How well do first-principles methods describe Ba2BiFeS5 (Pnma)?

Volume: calculated: revPBE+D3 25.18 Å³/atom; B3LYP 29.13 Å³/atom; PBE+U 27.63 Å³/atom; LDA 23.98 Å³/atom; r2SCANh 27.21 Å³/atom; PBE 27.3 Å³/atom; revPBE 28.58 Å³/atom; PBE0 27.3 Å³/atom; r²SCAN 27.15 Å³/atom; HSE06 27.31 Å³/atom; RPBE 29.07 Å³/atom; AM05 25.85 Å³/atom; HSEsol 26 Å³/atom; PBEsol 25.12 Å³/atom | experiment: 26.52 Å³/atom (293 K, diffraction)
Band gap: calculated: BLYP 0.77 eV; HSE06 2.18 eV; r2SCANh 2.18 eV; r2SCAN0 3.32 eV; PBE+D3 0.74 eV; HSE06, corrected for spin-orbit coupling 2.24 eV; r2SCAN+rVV10 1.31 eV; PBE0 3.00 eV; PBEsol 0.65 eV; revPBE+D3 0.76 eV; PBE 0.78 eV; r²SCAN 1.38 eV; LAK 1.74 eV; r2SCAN+D4 1.34 eV | experiment: 1.28 eV (orthorhombic Pnma, powder, UV-vis-NIR absorption)